DFT results

When ordered CaIn0.5Ga1.5Al2 (P-4m2) is calculated with r²SCAN, the distance between the nearest gallium and aluminum atoms is 2.47 Å, the distance between the nearest indium and aluminum atoms is 2.69 Å and the distance between the nearest calcium and aluminum atoms is 3.33 Å.
When As1 La1 O1 Rh1 (P4/nmm) is calculated with r²SCAN, the As 4s orbital occupancy per atom is 1.6, the band center ε_4s − E_F of occupied As states is -12.15 eV, the As 4p orbital occupancy per atom is 3.5, the band center ε_4p − E_F of occupied As states is -4.30 eV, the O 2p orbital occupancy per atom is 4.7 and the band center ε_2p − E_F of occupied O states is -4.37 eV.
We ran r²SCAN on F6 Nb1 Rb2 (P-3m1) and found that its volume per atom is 16.8 Å^3/atom. Experiment gives it a volume of 17.03 Å³/atom (293 K, diffraction).
We ran r²SCAN on PdPtGa (Pnma) and found that its ⟨V_Bader⟩(Pd) is 15.4 Å³, its ⟨V_Bader⟩(Pt) is 18.1 Å³ and its ⟨V_Bader⟩(Ga) is 10.7 Å³.